Computed values

crystal; symmetry; observed; theory; enthalpy of formation [eV per atom]
CoCrI6; C2/c, No. 15; -; r²SCAN+U+rVV10; -0.3
In3Sc2Ti; Cmmm, No. 65; -; r²SCAN; -0.5
C11H12OS2; P-1; -; r²SCAN+rVV10; -0.1
As2Cd; P41212, No. 92; As2Cd (I4122): formation enthalpy = -23.4 kJ/mol (emf of a molten-salt cell); r²SCAN+rVV10; -0.1
Li2O40P12Pb9; P-1, No. 2; -; r²SCAN; -2.2
AgGe2O7Zr; C2, No. 5; -; r²SCAN; -2.0
Cu2NiS4Si; Fmm2, No. 42; -; r²SCAN; -0.5
Cs2F6PdRb; I4/mmm, No. 139; -; r²SCAN; -2.5
CoFe2P2Rh; Pmc21, No. 26; -; r²SCAN; -0.5
CeF5KOTl2; I4mm, No. 107; -; r²SCAN; -2.8
RbFe2AuCl8; P-1; -; r²SCAN+U+rVV10; -1.1
HfNTa2; P4/nmm, No. 129; -; r²SCAN; -0.9